Band gap: calculated and measured

CaCu5-type LaCu5
- lab: 0 eV (Haucke compound, a metal, no gap)
- calculated, rev-vdW-DF2: 0.00 eV
- calculated, rSCAN: 0.00 eV
- calculated, DFT-PBE: 0.00 eV
- calculated, DFT-r2SCAN: 0.00 eV
- calculated, PW91: 0.00 eV
- calculated, DFT (LDA): 0.00 eV
- calculated, SCAN: 0.00 eV
- calculated, DFT-PBEsol: 0.00 eV

h-YInO3
- lab: 3.8 eV (powder, diffuse reflectance edge)
- calculated, GW (G₀W₀@r²SCAN): 3.99 eV
- calculated, DFT-HSE06: 3.57 eV
- calculated, PBE0: 4.32 eV
- calculated, DD-RSH-CAM with spin-orbit coupling: 4.73 eV
- calculated, DFT-r2SCAN: 2.64 eV
- calculated, PBE+D3: 2.14 eV
- calculated, DFT-PBE: 2.08 eV
- calculated, DFT-PBEsol: 2.12 eV

Pd3Bi2Se2 (C2/m)
- lab: 0 eV (a metal, no gap)
- calculated, rVV10: 0.00 eV
- calculated, LAK: 0.00 eV
- calculated, vdW-DF: 0.00 eV
- calculated, DFT-r2SCAN: 0.00 eV
- calculated, DFT (LDA): 0.00 eV
- calculated, DFT-PBE: 0.00 eV
- calculated, RPBE: 0.00 eV
- calculated, DFT-PBEsol: 0.00 eV

LaZn11 (I41/amd)
- lab: 0 eV (a metal, no gap)
- calculated, DFT-r2SCAN: 0.00 eV
- calculated, revTPSS: 0.00 eV

AgAlO2 (R-3m)
- lab: 3.6 eV (optical gap, powder, diffuse reflectance)
- calculated, PW91: 1.11 eV
- calculated, DFT-PBEsol: 0.91 eV
- calculated, DFT-r2SCAN: 1.38 eV
- calculated, HSE06@PBE: 2.52 eV
- calculated, DFT-PBE: 0.82 eV
- calculated, mBJ: 2.45 eV
- calculated, optB88-vdW: 1.02 eV
- calculated, DFT (LDA): 1.05 eV

MnHg (Pm-3m)
- lab: 0 eV (metallic, no gap)
- calculated, LDA (VWN): 0.00 eV
- calculated, WC: 0.00 eV

PtSbS (P213)
- lab: 0 eV (a metal, no gap)
- calculated, BEEF-vdW: 0.00 eV
- calculated, DFT-PBEsol: 0.00 eV
- calculated, DFT-HSE06: 0.00 eV
- calculated, DFT-r2SCAN: 0.00 eV
- calculated, DFT (LDA): 0.00 eV
- calculated, r²SCAN+rVV10: 0.00 eV
- calculated, LAK: 0.00 eV
- calculated, DFT-PBE: 0.00 eV

KV3O8 (P21/m)
- lab: 1.91 eV (powder, diffuse reflectance)
- calculated, DD-r²SCANH: 4.34 eV
- calculated, r²SCAN+rVV10: 2.31 eV
- calculated, GW (G₀W₀@r²SCAN): 3.60 eV
- calculated, DFT-r2SCAN: 2.31 eV
- calculated, DFT-HSE06: 3.46 eV
- calculated, DD-RSH-CAM: 5.02 eV